[HSE06] CsTe₄ (space group P2₁/c), neutral Te self-interstitial, 40-atom cell: calculated largest Eg near the Fermi energy = 0.989 eV, calculated energy gap between occupied and unoccupied states = 0.989 eV
[PBEsol] TiPt2Cu (space group I4/mmm), Ta substituting for Ti, 20% Ta: DOS within ~0.4 eV of EF = 0.394 states/eV per atom
[HSE06] TiCr₂, (101̄0) surface slab, about 8 Å thick, with Mo for the outermost Cr: DOS within ~0.2 eV of EF = 0.667 states/eV per atom
[PBEsol] GdCd₃ (space group P6₃/mmc): unit-cell edge length a = 6.563 Å, c = 4.899 Å, calculated density = 8.986 g cm⁻³, mean nearest-neighbor separation = 3.075 Å, mean separation ⟨d⟩ between gadolinium and its 12 closest neighbors = 3.212 Å [lab value: a = 6.623, c = 4.933 Å (powder X-ray diffraction)]
[OFR2] Sc2Mo2C3 (space group P-1): DOS within ~0.4 eV of EF = 0.390 states/eV per atom
[HSE06] SrPdSi₃(100) (space group I4mm), 8.5 Å film (remark: doubtful: it includes the strain energy of another functional's geometry): E_surf = 0.9 J/m2
[SG4] In₅Al₂Sb₇ (space group Imm2), neutral missing Sb atom (site 2 of 4), 28-atom cell, from the pure elements (remark: doubtful: it includes the strain energy of another functional's geometry): defect formation energy = 2.8 eV
[r2SCAN] ZnBr₂, neutral Zn antisite on the Br site in a sheet, 36-atom cell, Zn-rich: defect formation energy = 2.0 eV